First-principles data

According to DFT-PBEsol, LiPd2 (#227) has an atomic volume of 16.2 Å³/atom.

At the DFT-PBEsol level, SrPbCu4O6 (#12) (-3% [100] uniaxial strain) shows an E(ε) − E(0) of 8.054 meV/atom and a uniaxial normal stress (compression negative) of -6.522 GPa.

According to B1WC, PbTi3O7 (#11) (+3% [010] uniaxial strain) has a calculated Eg (direct) of 3.602 eV.

At the DFT-HSE06 level, Hf2ZrSiO8 (#111) shows a formation energy of -3.48 eV atom⁻¹.

At the GFN1-xTB (tight binding) level, Ge3Si2C (P3m1) shows an atomic volume of 19.8 Å³/atom.

At the PET-MAD-S 1.6 (machine-learned potential) level, InGaAsSb (#123) shows an atomic volume of 23.6 Å³/atom.

At the MEAM (force field) level, PtNi7 (P-6m2) (+0.5% uniaxial strain along [11-20]) shows an atomic volume of 11.5 Å³/atom.

According to DFT-r2SCAN, CsVAs2S7 (#5) has a largest local magnetic moment (spin contribution) of 1.814 μ_B.

At the DFT-r2SCAN level, CdPb2ZnO4 (Imm2) (at 2.5 GPa) shows a unit-cell parameter a of 5.717 Å, a b of 5.784 Å, a unit cell dimension c of 8.218 Å, a crystal density of 8.019 g/cm³, a mean nearest-neighbor separation of 2.118 Å and a min. Pb–1NN distance of 2.313 Å.

At the r²SCAN+rVV10 level, Ge6SnSe8 (#148) shows a formation energy of -0.20 eV atom⁻¹.

At the SevenNet-0 (machine-learned potential) level, CuIn2PSe2 (#119) (remark: without LO-TO splitting) shows a highest phonon wavenumber at q = 0 (without LO–TO splitting) of 285 1/cm.

At the DFT-r2SCAN level, CsRbNa2Cd2O4 (C2) (+1.2% biaxial strain in the (001) plane) shows a harmonic average of the effective mass of holes over crystal directions of 1.474 mₑ, an E(ε) − E(0) of 1.357 meV/atom and an avg. in-plane stress (+ = tension) of 0.918 GPa.

According to DFT-HSE06, SrRuO3 (Pnma) has a calculated band gap Eg of 0.00 eV. In experiments on SrRuO3 (Pnma), the band gap is 0 eV (a metal, no gap).

At the DFT (LDA) level, antimony trisulfide (Sb2S3) (#167) (pressure: 1.5 GPa) shows a harmonic average of the effective mass of holes over crystal directions of 0.698 mₑ.

According to GW (G₀W₀@r²SCAN), Pb2HfZrO6 (#123) has a calculated band gap Eg of 2.79 eV.

At the DFT (LDA) level, Zr4NiGa (#124) (pressure: 6 GPa) shows a near-Fermi-level density of states (DOS, window half-width ≈ 0.4 eV) of 1.207 states/eV per atom.

At the DFT-r2SCAN level, MgZrCoIn (#216) shows a conduction-band effective mass of 1.34 mₑ.

At the DFT-r2SCAN level, YPd2Sn2 (#139) (at the lattice parameters of YPd2Ge2) shows a reflectivity at 589 nm of 54.23 %, a refractive index at a wavelength of 589 nm of 1.688, an extinction coefficient at 589 nm of 2.744, a refractive index at a wavelength of 193 nm of 1.569 and an extinction coefficient at 193 nm of 1.901.

According to mBEEF, ScHfNO2 (I212121) (+2% biaxial strain in the (001) plane) has a calculated band gap Eg of 2.68 eV.

At the DFT-r2SCAN level, CoAg4Cu3 (#156) (-0.75% biaxial strain parallel to (10-10)) shows a near-Fermi-level density of states (DOS, window half-width ≈ 0.2 eV) of 0.383 states/eV per atom, a spin polarization P close to the Fermi level of -28.15 %, a largest local magnetic moment (spin contribution) of 2.054 μ_B, an E(ε) − E(0) of 0.733 meV/atom and an avg. in-plane stress (+ = tension) of -1.120 GPa.

According to DFT-PBEsol, a freestanding sheet of Sn2GeSe6 (ε_biax = +0.5% in plane) has an E(ε) − E(0) of 0.425 meV/atom and a mean in-plane 2D stress (positive = tensile) of 0.424 N/m.

At the LMBJ level, 1T-SnSe2 (P-3m1) shows a calculated Eg (direct) of 1.703 eV. When it is measured, the smallest direct gap is 1.97 eV (CdI2 type, single crystal, 77 K, allowed direct transitions, optical absorption edge).

At the DFT-HSE06 level, Pt2GeSn (#38) shows a near-Fermi-level density of states (DOS, window half-width ≈ 0.4 eV) of 0.333 states/eV per atom.

According to DFT-r2SCAN, Pt3Ni3Ge4 (Cm) has a near-Fermi-level density of states (DOS, window half-width ≈ 0.2 eV) of 0.421 states/eV per atom.

At the DFT (LDA) level, BaPbSn2O6 (#123) (remark: doubtful) shows a harmonic average of the effective mass of holes over crystal directions of 1.520 mₑ.

According to rVV10, UCu2Si2 (#129) has a calculated band gap Eg of 0.00 eV. Experiment gives UCu2Si2 (I4/mmm) a band gap of 0 eV (a metal, no gap).

According to DFT-r2SCAN, chromium disilicide (CrSi2) (#70) has a lowest photon energy hν with α ≥ 10 μm⁻¹ of 0.979 eV, a reflectivity at 589 nm of 50.25 %, a refractive index at a wavelength of 589 nm of 4.359, an extinction coefficient at 589 nm of 2.515, a refractive index at a wavelength of 193 nm of 2.662 and an extinction coefficient at 193 nm of 3.948. Experimentally, CrSi2 (P6222) has a refractive index of 5.697 (at 13776 nm, polycrystalline film).

According to revTPSS, ZrTi3Si3Ge (Pm) (remark: doubtful: it includes the strain energy of another functional's geometry) has a formation energy of -0.88 eV atom⁻¹.

At the DFT-HSE06 level, ZnTiBr6 (#148) shows a calculated band gap Eg of 2.00 eV.

According to MACE-MPA-0 (machine-learned potential), Ti5MoRh4 (P4/mmm) has a bulk modulus B0 of 168 GPa.

According to vdW-DF3-opt1, Sc2Rh4TlAl (P4/mmm) has a formation energy of -0.86 eV atom⁻¹.

According to AM05, Ba4Zr3TiO12 (#123) (pressure: 2 GPa) (remark: doubtful) has a harmonic average of the effective mass of holes over crystal directions of 1.433 mₑ.